Crystal & Space group & Case & Functional & Remark & Volume [Å³/atom] & lab value \\
\hline
orthorhombic Cd$_3$HgO$_4$ & Pmmm & uniaxially strained by +1.5% along [010] & DFT (PBEsol) & - & 13.3 & - \\
orthorhombic ScSeCl & Pmmn & - & rVV10 & - & 25.0 & - \\
In2TeS4 & C2/m & -0.75% biaxial strain in the (001) plane & PBEsol+D3(BJ) & doubtful: it relaxed to a cell whose proportions differ from the given one's by over 8% & 23.1 & - \\
monoclinic Au$_8$Sr$_2$CaBa & C2/m & - & r2SCAN+D3(BJ)-ATM & - & 25.0 & - \\
tetragonal VGeSi & I4mm & - & DFT (LDA) & - & 13.1 & - \\
trigonal SnGeSi$_4$ & P3m1 & - & TM & - & 22.3 & - \\
rhombohedral NaBrCl$_2$ & R-3m & - & vdW-DF-cx & - & 26.0 & - \\
cubic ZnCuAgAu & F-43m & - & DFT (PBEsol) & - & 14.6 & - \\
zincblende copper(I) bromide & - & - & PET-MAD-S 1.6 (machine-learned potential) & - & 22.5 & volume = 23.09 Å³/atom (diffraction) \\
hexagonal AlNb$_4$C$_2$P & P-6m2 & - & DFT (r2SCAN) & - & 14.2 & - \\
Tl2ZrF6 & P-3m1 & - & DFT (r2SCAN) & - & 17.3 & - \\
monoclinic magnesium pyrovanadate (Mg$_2$V$_2$O$_7$) & C2/m & - & DFT (PBEsol) & - & 12.0 & Mg2V2O7 (P-1): volume = 12.13 Å³/atom (diffraction) \\
cubic CuRuP & F-43m & - & SCAN & - & 13.3 & - \\
cubic CuRhZrSc & F-43m & at a pressure of 6 GPa & DFT (PBEsol) & - & 16.1 & - \\
ZrTaB4 & Immm & - & PET-MAD-S 1.6 (machine-learned potential) & - & 9.6 & - \\
Ga2Al2BN5 & R3m & - & PET-OMAD-S (machine-learned potential) & - & 9.9 & - \\